Computed values

| formula | symmetry | system | functional | remark | ΔE_f [eV/atom] | expt. |
|---|---|---|---|---|---|---|
| TaWSe4 | P-6m2 | - | MACE-MPA-0 (machine-learned potential) | doubtful: it includes the strain energy of another functional's geometry | -0.68 | - |
| ordered Mg0.5Zn0.5Se | Cm | - | PBE+D3 | - | -0.94 | - |
| Hg3MgTe6Zn2 | P3m1 | - | PET-OMat-S (machine-learned potential) | - | -0.36 | - |
| LiAg2Al | Fm-3m | - | PET-MAD-S 1.6 (machine-learned potential) | - | -0.22 | - |
| Bi2STe2 | Cm | - | rev-vdW-DF2 | - | -0.22 | - |
| Sn2Cd2S3Te | - | sheet | PET-MAD-S 1.6 (machine-learned potential) | doubtful: it includes the strain energy of another functional's geometry | -0.38 | - |
| C2MoTa | P-6m2 | - | PET-OMat-S (machine-learned potential) | - | -0.21 | - |
| ordered Sr0.5Ca0.5Al2Si2 | P2/m | - | PBEsol | doubtful: it includes the strain energy of another functional's geometry | -0.30 | - |
| wurtzite InSb | - | - | PBE+D3(BJ) | - | -0.03 | InSb (F-43m): formation enthalpy = -30.5 kJ/mol |
| BaCuNiP2 | I-4m2 | - | PBE | - | -0.64 | - |
| ordered Sn0.5Ge0.5O2 | P2_1/c | - | PBE | - | -1.60 | - |
| Ge4PtTi3 | Pm | - | PET-OMAD-S (machine-learned potential) | - | -0.54 | - |
| CInScZr | P-6m2 | - | LAK | doubtful: it includes the strain energy of another functional's geometry | -0.69 | - |
| ScAlO3 | R3m | - | PBEsol | doubtful: it includes the strain energy of another functional's geometry | -3.30 | - |
| La2ScIn9 | P-3m1 | - | PBEsol | - | -0.46 | - |
| GeNiPt3Si3 | Pm | - | PBEsol | - | -0.64 | - |